Simulation summary

TaCo (Cmcm)
functional: HSE06
mean atomic volume: 14.0 Å3/atom

YNi4Cd (F-43m), +1% biaxial strain in the (001) plane
functional: PBEsol
mean atomic volume: 14.0 Å3/atom

C4H4N6S2 (C2/c), at 2 GPa
functional: r2SCAN+rVV10
mean atomic volume: 10.2 Å3/atom
experiment: C4H4N6S2 (C2/c) at ambient pressure: volume 11.82 Å³/atom (293 K, diffraction)

Cu₄ZrIn (F-43m)
functional: PBEsol
calculated Eg: 0.00 eV